ordered Mg₀.₁₂₅Cd₀.₂₅Zn₀.₆₂₅S in #156 by SevenNet-0 (machine-learned potential) => bulk modulus 62 GPa
HfTiCN in P3m1 by PET-OMAD-S (machine-learned potential) => bulk modulus 235 GPa
face-centered cubic rhodium by LDA => bulk modulus 313 GPa [measured: bulk modulus 269 GPa]
Mg₃SSeTe in #156 by PBEsol => bulk modulus 45 GPa
PbSi₇C₈ in #156 by PET-MAD-S 1.6 (machine-learned potential) => bulk modulus 188 GPa
rock-salt PbSe in Fm-3m by revTPSS => bulk modulus 53 GPa [measured: bulk modulus 48.5 GPa]
indium gallium arsenide (InGa₂As₃) in #186 by PBE => bulk modulus 55 GPa
YNb in Cm by MACE-MPA-0 (machine-learned potential) (remark: doubtful: it relaxed to a cell whose proportions differ from the given one's by over 8%) => bulk modulus 69 GPa
CuCNTe in #160 by MACE-MPA-0 (machine-learned potential) => bulk modulus 39 GPa
ordered Sc₀.₇₅In₀.₂₅N in #166 by PBE => bulk modulus 189 GPa
ordered Ga₀.₅Al₀.₅As₀.₅Sb₀.₅ in #156 by SevenNet-0 (machine-learned potential) => bulk modulus 51 GPa
tantalum tungsten aluminum nitride (TaWAl₂N₄) in #156 by PET-MAD-S 1.6 (machine-learned potential) => bulk modulus 240 GPa
NbN in Fm-3m, on the lattice of HfN by PET-OMat-S (machine-learned potential) => bulk modulus 230 GPa [measured: unstrained NbN (Fm-3m): bulk modulus 348 GPa]
molybdenum tin sulfide (MoSnS₄) in #65 by PET-OMat-S (machine-learned potential) => bulk modulus 76 GPa
tantalum ruthenium oxide (TaRuO₄) in #14 by MACE-MPA-0 (machine-learned potential) => bulk modulus 250 GPa
ordered LaGa₀.₅Al₀.₅O₃ in #123 by MACE-MPA-0 (machine-learned potential) => bulk modulus 196 GPa
chromium cadmium germanide (Cr₆CdGe) in #200 by PBEsol => bulk modulus 210 GPa
ZrGe₂SiO₈ in #35 by PET-MAD-S 1.6 (machine-learned potential) => bulk modulus 242 GPa
rock salt scandium nitride by r2SCAN => bulk modulus 213 GPa [measured: bulk modulus 221 GPa (powder, synchrotron XRD in a diamond anvil cell to 53.9 GPa)]
Bi4O4SeTe in C2/m by MACE-MPA-0 (machine-learned potential) => bulk modulus 86 GPa
bismuth oxytelluride in #139 by PBEsol => bulk modulus 81 GPa
Bi₂Pd intermetallic in #139 by optB88-vdW => bulk modulus 51 GPa
ordered In₀.₅Ga₀.₅P in #156 by PBEsol => bulk modulus 73 GPa
CsAu3O2 in P-3m1 by PBEsol => bulk modulus 12 GPa
ordered In₀.₂₅Ga₀.₅Sc₀.₂₅N in #111 by GFN1-xTB (tight binding) => bulk modulus 88 GPa
GaBNSb in P-6m2 by PBE+D3(BJ) => bulk modulus 63 GPa
gallium tin telluride (GaSnTe₂) in #123 by PBEsol => bulk modulus 49 GPa
Sc in P6/mmm by PBE => bulk modulus 54 GPa [measured: Sc (α, close-packed hexagonal, P63/mmc): bulk modulus 56.6 GPa (300 K)]
Mg₂GeZnO₄ in #99 by SevenNet-l3i5 (machine-learned potential) => bulk modulus 40 GPa
AlP in P-6m2 by r2SCAN => bulk modulus 96 GPa [measured: AlP (F-43m): bulk modulus 95 GPa]
ZrVSi2 in Pmc21 by MACE-MPA-0 (machine-learned potential) => bulk modulus 132 GPa
zinc germanium nitride in #160 by SevenNet-0 (machine-learned potential) => bulk modulus 156 GPa